Simulation summary

Task: estimate the r²SCAN+rVV10 result for Fe4Co5 (I4/mmm).
Answer: largest atom-resolved magnetic moment 3.06 μB, net magnetization 2.40 T, modulus of the electron spin polarization P(EF) 22 % and energy by which FM order is favored over the best competing order 71 meV per magnetic atom

Q: What does r²SCAN+U give for Ni7O8 (Fm-3m, cubic)?
A: The largest atom-resolved magnetic moment is 1.66 μB, the net magnetization is 0.00 T and the energy by which FM order is favored over the best competing order is -107 meV per magnetic atom.

Task: estimate the r²SCAN+rVV10 result for Mo3Ni3N (Fd-3m, cubic) (remark: the magnetic order is undecided).
Answer: largest atom-resolved magnetic moment 0.37 μB, net magnetization 0.00 T, modulus of the electron spin polarization P(EF) 0.00 % and energy by which FM order is favored over the best competing order -4 meV per magnetic atom

Task: estimate the B3LYP result for Ba7BiW8O32 (P1, triclinic) (remark: the magnetic order is undecided).
Answer: largest atom-resolved magnetic moment 0.17 μB and net magnetization 0.01 T

Task: estimate the r²SCAN+rVV10 result for RbCeCuTe4 (P4/nmm).
Answer: largest atom-resolved magnetic moment 1.00 μB, net magnetization 0.05 T, modulus of the electron spin polarization P(EF) 8 % and energy by which FM order is favored over the best competing order 5 meV per magnetic atom

Q: What does HSE06 give for Mg2MnWO6 (R3)?
A: The largest atom-resolved magnetic moment is 4.11 μB, the net magnetization is 0.00 T and the energy by which FM order is favored over the best competing order is -6 meV per magnetic atom.

Q: What does r2SCAN give for Mo6Fe7 (R-3m)?
A: The largest atom-resolved magnetic moment is 2.71 μB, the net magnetization is 0.00 T, the modulus of the electron spin polarization P(EF) is 0.00 % and the energy by which FM order is favored over the best competing order is -25 meV per magnetic atom.

Task: estimate the r²SCAN+U result for Sr16Mn8O29 (P1, triclinic).
Answer: largest atom-resolved magnetic moment 3.19 μB, net magnetization 0.00 T and energy by which FM order is favored over the best competing order -27 meV per magnetic atom

Q: What does r2SCAN give for CaTi7Co16Ge8 (Fm-3m)?
A: The largest atom-resolved magnetic moment is 1.15 μB, the net magnetization is 0.41 T, the modulus of the electron spin polarization P(EF) is 100 % and the energy by which FM order is favored over the best competing order is 26 meV per magnetic atom.

Q: What does r2SCAN give for GdMg2Ir (Cmcm) (remark: the magnetic order is undecided)?
A: The largest atom-resolved magnetic moment is 7.10 μB, the net magnetization is 0.00 T, the modulus of the electron spin polarization P(EF) is 0.00 % and the energy by which FM order is favored over the best competing order is -3 meV per magnetic atom.

Q: What does r2SCAN give for Co2CuSn (I4/mmm, tetragonal)?
A: The largest atom-resolved magnetic moment is 1.44 μB, the net magnetization is 0.00 T, the modulus of the electron spin polarization P(EF) is 0.00 % and the energy by which FM order is favored over the best competing order is -63 meV per magnetic atom.

Q: What does r2SCAN give for Fe2Rh2Al (R-3m, rhombohedral)?
A: The largest atom-resolved magnetic moment is 3.12 μB, the net magnetization is 1.29 T, the modulus of the electron spin polarization P(EF) is 29 % and the energy by which FM order is favored over the best competing order is 139 meV per magnetic atom.

Q: What does r²SCAN+rVV10 give for Tb2FeC4 (Ibam, orthorhombic) (remark: 4f moments left out)?
A: The largest atom-resolved magnetic moment is 0.59 μB, the net magnetization is 0.00 T, the modulus of the electron spin polarization P(EF) is 0.00 % and the energy by which FM order is favored over the best competing order is -152 meV per magnetic atom.

Task: estimate the r2SCAN result for CoS (F-43m).
Answer: largest atom-resolved magnetic moment 2.15 μB, net magnetization 0.00 T and energy by which FM order is favored over the best competing order -207 meV per magnetic atom

Task: estimate the r2SCAN result for TmFe3Si2 (P6/mmm) (remark: 4f moments left out).
Answer: largest atom-resolved magnetic moment 2.24 μB, net magnetization 0.00 T, modulus of the electron spin polarization P(EF) 0.00 % and energy by which FM order is favored over the best competing order -86 meV per magnetic atom

Task: estimate the r2SCAN result for Fe2CoAl8 (C2/m, monoclinic).
Answer: largest atom-resolved magnetic moment 1.30 μB, net magnetization 0.00 T and modulus of the electron spin polarization P(EF) 0.00 %

Task: estimate the r²SCAN+U result for MgV3O9 (C2/c, monoclinic).
Answer: largest atom-resolved magnetic moment 0.33 μB, net magnetization 0.06 T and energy by which FM order is favored over the best competing order 2 meV per magnetic atom

Q: What does r2SCAN give for AuHf7O16 (P1, triclinic)?
A: The largest atom-resolved magnetic moment is 0.96 μB and the net magnetization is 0.13 T.

Task: estimate the r2SCAN result for Sc3Ge (P42/n, tetragonal) (remark: the magnetic order is undecided).
Answer: largest atom-resolved magnetic moment 0.33 μB, net magnetization 0.20 T, modulus of the electron spin polarization P(EF) 1 % and energy by which FM order is favored over the best competing order 0.0 meV per magnetic atom

Task: estimate the r²SCAN+rVV10 result for AuIn7Te4Se16 (I-4).
Answer: largest atom-resolved magnetic moment 0.28 μB, net magnetization 0.00 T and energy by which FM order is favored over the best competing order -19 meV per magnetic atom

Q: What does r2SCAN give for Ca7ZnV8O16 (C2/m, monoclinic)?
A: The largest atom-resolved magnetic moment is 2.13 μB, the net magnetization is 0.00 T and the energy by which FM order is favored over the best competing order is -186 meV per magnetic atom.

In the lab, LaCu3Fe4O12 (Im-3) shows an ordered moment of 4.03 μB (for Fe, 50 K, neutron powder diffraction).
Task: estimate the r2SCAN result for LaCu3Fe4O12 (Im-3, cubic).
Answer: largest atom-resolved magnetic moment 3.37 μB, net magnetization 0.82 T, modulus of the electron spin polarization P(EF) 93 % and energy by which FM order is favored over the best competing order 19 meV per magnetic atom

Q: What does r2SCAN give for Cr3CN (Cmcm, orthorhombic)?
A: The largest atom-resolved magnetic moment is 2.05 μB, the net magnetization is 0.00 T and the modulus of the electron spin polarization P(EF) is 0.00 %.

Q: What does r²SCAN+U give for CaCu3O4 (Pm-3n, cubic)?
A: The largest atom-resolved magnetic moment is 0.59 μB, the net magnetization is 0.00 T and the energy by which FM order is favored over the best competing order is -74 meV per magnetic atom.